{"formula": "MgCdTeSe", "sg": "Cm", "case": "2 + 2 superlattice", "xc": "HSE06 hybrid DFT", "remark": "doubtful: it includes the strain energy of another functional's geometry", "enthalpy of formation [eV/atom]": -0.81}
{"formula": "La2S3", "sg": "P21/m", "xc": "TPSSh", "median optical excitation energy [eV]": 5.874}
{"formula": "AgAu", "sg": "P4/mmm", "case": "3 + 3 superlattice", "xc": "r2SCAN meta-GGA", "V/N [Å^3/atom]": 17.6}
{"formula": "Li1 Na1 S4 Ti2", "sg": "P2/m", "case": "periodic 1/1 multilayer", "xc": "mBEEF", "density of states N(E) averaged over approximately EF ± 0.4 eV [states/eV per atom]": 0.543}
{"formula": "Mo1 Ti1 V2", "sg": "Immm", "xc": "r2SCAN meta-GGA", "density of states N(E) averaged over approximately EF ± 0.4 eV [states/eV per atom]": 1.284}
{"formula": "TiAg", "sg": "Pmma", "xc": "r2SCAN meta-GGA", "density of states N(E) averaged over approximately EF ± 0.4 eV [states/eV per atom]": 0.752, "spin polarization around the Fermi energy [%]": 10.33, "max. atomic spin moment ms [Bohr magnetons]": 1.137}
{"formula": "P1 Rb1 Zn1", "sg": "P6₃/mmc", "xc": "PET-MAD-S 1.6+D3(BJ) (machine-learned potential)", "enthalpy of formation [eV/atom]": -0.57}
{"formula": "Ag1 Au1 In6 La2", "sg": "P4mm", "case": "periodic 1/1 multilayer", "xc": "vdW-DF3-opt1", "remark": "doubtful: differences from other cells or methods may come from unequal k-meshes, smearings or other settings", "density of states N(E) averaged over approximately EF ± 0.4 eV [states/eV per atom]": 0.350}
{"formula": "Ca1 La1 Se1 Te1", "sg": "P4/mmm", "case": "periodic 3/3 multilayer", "xc": "HSE12", "V/N [Å^3/atom]": 30.3}
{"formula": "Ge1 Ni4 Si1", "sg": "P4/mmm", "xc": "MS2", "density of states N(E) averaged over approximately EF ± 0.4 eV [states/eV per atom]": 0.423}
{"formula": "Ir1 Ti1 Zr1", "sg": "Imma", "xc": "DFT (PBEsol)", "density of states N(E) averaged over approximately EF ± 0.4 eV [states/eV per atom]": 0.797}
{"formula": "Ge1 Hf2 Ru2 Si1", "sg": "P-6m2", "case": "periodic 2/2 multilayer", "xc": "DFT (PBEsol)", "V/N [Å^3/atom]": 16.0}
{"formula": "GdScCu4", "sg": "Pmna", "case": "2 + 2 superlattice", "xc": "HSE06 hybrid DFT", "V/N [Å^3/atom]": 17.2}
{"formula": "Co2 Fe1 Ir4 Mn1", "sg": "Pmmm", "case": "periodic 1/1 multilayer", "xc": "DFT (PBEsol)", "bulk modulus B [GPa]": 299}
{"formula": "laitakarite (Bi₄Se₂S)", "xc": "r²SCAN+D3(BJ)", "density of states N(E) averaged over approximately EF ± 0.4 eV [states/eV per atom]": 0.135}
{"formula": "nickel monocarbide", "sg": "Cmcm", "xc": "PET-OMat-S (machine-learned potential)", "V/N [Å^3/atom]": 8.3}
{"formula": "rutile-type zirconia", "xc": "SCAN+rVV10", "remark": "doubtful", "CBM effective mass [m_e]": 0.79}
{"formula": "Fe2 Ta3", "sg": "I4/mmm", "xc": "HSE06 hybrid DFT", "remark": "doubtful: it includes the strain energy of another functional's geometry", "enthalpy of formation [eV/atom]": 0.08}
{"formula": "MoNi3Cu2Pd2", "sg": "Pmm2", "case": "1 + 1 superlattice", "xc": "MS1", "density of states N(E) averaged over approximately EF ± 0.4 eV [states/eV per atom]": 1.011}
{"formula": "B1 C1 Ru1", "sg": "Pmm2", "case": "periodic 1/1 multilayer", "xc": "rVV10", "V/N [Å^3/atom]": 9.3}
{"formula": "O1 Ti6", "sg": "P-31m", "observed": "volume = 15.43 Å³/atom (diffraction)", "xc": "MACE-MPA-0 (machine-learned potential)", "V/N [Å^3/atom]": 15.2}
{"formula": "Au1 Cs1 Hg1 Te2", "sg": "Cmme", "xc": "HSE06 hybrid DFT", "calculated band gap [eV]": 1.50}
{"formula": "Cl1 H2 I3 Lu1 Y1", "sg": "P3m1", "case": "periodic 1/1 multilayer", "xc": "DFT-LDA", "hole eff. mass (directional harmonic avg.) [m_e]": 1.326}
{"formula": "Co3 Pd1 Pt1", "sg": "Imm2", "xc": "DFT (PBEsol)", "a-axis length [Å]": 2.628, "b-axis length [Å]": 3.527, "lattice parameter c [Å]": 13.37, "density [g/cm³]": 12.82, "average nearest-neighbor distance [Å]": 2.442, "average distance d_avg from Co to the 11 nearest atoms [Å]": 2.528}
{"formula": "Fe2 Ge1 Pd1 Pt1 Si1", "sg": "P4mm", "case": "periodic 1/1 multilayer", "xc": "DFT (PBEsol)", "enthalpy of formation [eV/atom]": -0.38}
{"formula": "barium pernitride", "sg": "C2/c", "observed": "a = 7.171, b = 4.395, c = 7.236 Å (powder X-ray diffraction, on the paper's own axes)", "xc": "r2SCAN meta-GGA", "density [g/cm³]": 4.968, "average nearest-neighbor distance [Å]": 1.699, "a-axis length [Å]": 7.154, "b-axis length [Å]": 4.396, "lattice parameter c [Å]": 7.270, "conventional unit cell angle β [deg]": 104.8}
{"formula": "Sn1 Te2 Zn1", "sg": "P6₃mc", "xc": "DFT-LDA", "enthalpy of formation [eV/atom]": -0.19}
{"formula": "HfMn2Co2Zn", "sg": "P-4m2", "case": "2 + 2 superlattice", "xc": "DFT (PBEsol)", "V/N [Å^3/atom]": 12.5}
{"formula": "chromium sulfide chloride", "case": "atomically thin sheet", "xc": "LAK", "max. atomic spin moment ms [Bohr magnetons]": 3.092}
{"formula": "A15 Ta₃Au", "observed": "band gap = 0 eV (A15, a metal, no gap)", "xc": "LDA+SOC", "calculated band gap [eV]": 0.00}
{"formula": "Ge2 S1 Se1 Sn2 Te2", "sg": "Pm", "case": "periodic 1/1 multilayer", "xc": "DFT (PBEsol)", "enthalpy of formation [eV/atom]": -0.26}
{"formula": "Co4 Cu1 Rh1 Ti2", "sg": "P4/mmm", "case": "periodic 1/1 multilayer", "xc": "r2SCAN meta-GGA", "remark": "doubtful", "enthalpy of formation [eV/atom]": -0.28}